DFT results

DFT (r2SCAN) gives alpha-quartz-type gallium orthoarsenate [P3_121] a C11 of 54.9 GPa, a C12 of 22.5 GPa, a C13 of 24.2 GPa, a C33 of 98.6 GPa, a C44 of 28.3 GPa and a C14 of -0.5 GPa. As measured, GaAsO4 (P3121) has a C11 of 59.32 GPa (single crystal, Brillouin spectroscopy), a C12 of 21.1 GPa (single crystal, Brillouin spectroscopy), a C33 of 103.5 GPa (single crystal, Brillouin spectroscopy) and a C44 of 30.7 GPa (single crystal, Brillouin spectroscopy).
r²SCAN+U and HSE06 predicts that Bi2NiPtO6 [R3] has a C11 of 229 GPa, a C12 of 146 GPa, a C13 of 83.1 GPa, a C33 of 137 GPa, a C44 of 62.0 GPa and a C14 of -4.1 GPa.
r²SCAN+rVV10 and r²SCAN predicts that Ag2Al2Te3S [C2] has a C46 of -0.8 GPa.
DFT (r2SCAN) gives AlMgNO [Pca2_1] a C44 of 77.5 GPa, a C55 of 90.6 GPa and a C66 of 74.6 GPa.
r²SCAN+rVV10 and r²SCAN predicts that rhombohedral caesium germanium chloride [R3m] has a C11 of 26.6 GPa, a C12 of 7.2 GPa, a C13 of 12.1 GPa, a C33 of 21.4 GPa, a C44 of 14.1 GPa and a C14 of 5.5 GPa.
DFT (r2SCAN) gives Cu2SeSiTe2 [Cmc2_1] a C44 of 20.0 GPa, a C55 of 25.0 GPa and a C66 of 29.8 GPa.
DFT (r2SCAN) predicts that ZnInAlS4 [I-4] has a C11 of 67.3 GPa, a C12 of 41.4 GPa, a C13 of 32.6 GPa, a C33 of 64.2 GPa, a C44 of 34.3 GPa and a C66 of 44.0 GPa.
DFT (r2SCAN) predicts that Ca2Ga2O5 [Ima2] has a C11 of 214 GPa, a C12 of 125 GPa, a C13 of 97.6 GPa, a C22 of 253 GPa, a C23 of 75.5 GPa and a C33 of 246 GPa.
r²SCAN+rVV10 and r²SCAN gives Rb2S5 [P212121] a C11 of 27.9 GPa, a C12 of 10.0 GPa, a C13 of 9.8 GPa, a C22 of 36.4 GPa, a C23 of 9.2 GPa and a C33 of 26.1 GPa.
DFT (r2SCAN) predicts that LaNb3O12Sr3 [R3] has a C11 of 254 GPa, a C12 of 109 GPa, a C13 of 74.5 GPa, a C33 of 170 GPa, a C44 of 58.6 GPa and a C14 of 18.4 GPa.
r²SCAN+U and HSE06 predicts that FeGa2O12P3 [C2] has a C11 of 56.1 GPa, a C12 of 18.3 GPa, a C13 of 23.6 GPa, a C22 of 59.9 GPa, a C23 of 18.8 GPa and a C33 of 91.8 GPa.
DFT (r2SCAN) predicts that Sm3Si6N11 [P4bm] has a C11 of 297 GPa, a C12 of 136 GPa, a C13 of 65.7 GPa, a C33 of 311 GPa, a C44 of 94.7 GPa and a C66 of 146 GPa.
r²SCAN+U and HSE06 predicts that NiO9S3 [Cc] has a C46 of -1.3 GPa.
DFT (r2SCAN) gives MgCdO2 [Cm] a C11 of 180 GPa, a C12 of 69.0 GPa, a C13 of 92.3 GPa, a C22 of 166 GPa, a C23 of 96.3 GPa and a C33 of 164 GPa.
DFT (r2SCAN) predicts that Rb2Li5B7O14 [Ama2] has a C44 of 36.5 GPa, a C55 of 45.5 GPa and a C66 of 8.1 GPa.
DFT (r2SCAN) predicts that ordered Sr0.5Ca1.5Sn [Pmc2_1] has a C11 of 64.0 GPa, a C12 of 28.2 GPa, a C13 of 20.6 GPa, a C22 of 60.4 GPa, a C23 of 16.4 GPa and a C33 of 47.8 GPa.
DFT (r2SCAN) gives H3LiO5S [Pna2_1] a C11 of 60.5 GPa, a C12 of 35.6 GPa, a C13 of 19.4 GPa, a C22 of 62.0 GPa, a C23 of 25.2 GPa and a C33 of 43.8 GPa.
r²SCAN+rVV10 and r²SCAN predicts that CdInSbTe [R3m] has a C11 of 72.5 GPa, a C12 of 31.7 GPa, a C13 of 27.7 GPa, a C33 of 78.0 GPa, a C44 of 15.3 GPa and a C14 of -6.1 GPa.
DFT (r2SCAN) gives Cu2C5NH4SBr [Pc] a C11 of 46.2 GPa, a C12 of 14.6 GPa, a C13 of 18.0 GPa, a C22 of 91.9 GPa, a C23 of 19.0 GPa and a C33 of 27.9 GPa.
r²SCAN+rVV10 and r²SCAN gives ordered W0.75Mo0.25SeS [P-6m2] a C11 of 225 GPa, a C12 of 51.0 GPa, a C13 of 10.5 GPa, a C33 of 48.7 GPa and a C44 of 16.0 GPa.
DFT (r2SCAN) predicts that Ca3O10SeTe2 [P2_1] has a C46 of -4.3 GPa.
r²SCAN+rVV10 and r²SCAN gives ordered Hg0.5Zn0.5Te [Pmn2_1] a C11 of 74.3 GPa, a C12 of 24.9 GPa, a C13 of 39.5 GPa, a C22 of 79.0 GPa, a C23 of 40.1 GPa and a C33 of 62.2 GPa.
PBEsol+U predicts that F3OPd2 [Pm] has a C46 of -0.3 GPa.
DFT (r2SCAN) predicts that Ga5HO8 [P6_3mc] has a C11 of 363 GPa, a C12 of 158 GPa, a C13 of 107 GPa, a C33 of 300 GPa and a C44 of 56.0 GPa.